Simulation summary

Formula; Symmetry; expt.; Functional; Remark; Heat of formation [eV/atom]
spinel CdCr2S4; Fd-3m; -; revTPSS; -; -0.72
Co2SiO4; Pnma; formation enthalpy = -353 kcal/mol (single crystal, 298 K); r2SCAN meta-GGA; -; -1.92
Na2SrGeS4; R3c, no. 161; -; DFT-LDA; -; -1.24
Tl2CeP2S7; P21/c, no. 14; -; HSE06, corrected for spin-orbit coupling; -; -0.86
RbTi2(PO4)3; R-3c, no. 167; -; BLYP; -; -2.60
Nb5Ge3; I4/mcm; -; rVV10; -; -0.41
columbite-type NiNb2O6; -; -; rVV10; -; -2.45
YbAl2; Fd-3m; -; BEEF-vdW, with its ensemble's spread; -; -0.40
VCl3; R-3, no. 148; formation enthalpy = -580.7 kJ/mol, or -1.505 eV/atom (298 K); RPBE; it relaxed far from the starting structure; -1.25
Nb5Si3; I4/mcm; formation enthalpy = -516.8 kJ/mol (powder, 298 K, direct synthesis calorimetry); MS2; -; -0.64
RuIn3; P42/mnm, no. 136; -; r²SCAN+rVV10; -; -0.23
NaBaP3O9; P212121; -; MS2; -; -2.50